Computed values

Task: estimate the PBEsol result for FeSi (P213) (on the lattice of RuSi).
Answer: bulk modulus K 76 GPa
In the lab, unstrained FeSi (B20, P213) shows a bulk modulus of 176 GPa (single crystal, single-crystal X-ray diffraction).

Q: What does PET-OMat-S (machine-learned potential) give for FePt2Co (Pmmm)?
A: The bulk modulus K is 69 GPa.

Task: estimate the PBE+D3(BJ) result for In2TeSe (R3m).
Answer: bulk modulus K 26 GPa

Q: What does PET-OMat-S (machine-learned potential) give for Zr2Hf3N5 (R-3m)?
A: The bulk modulus K is 246 GPa.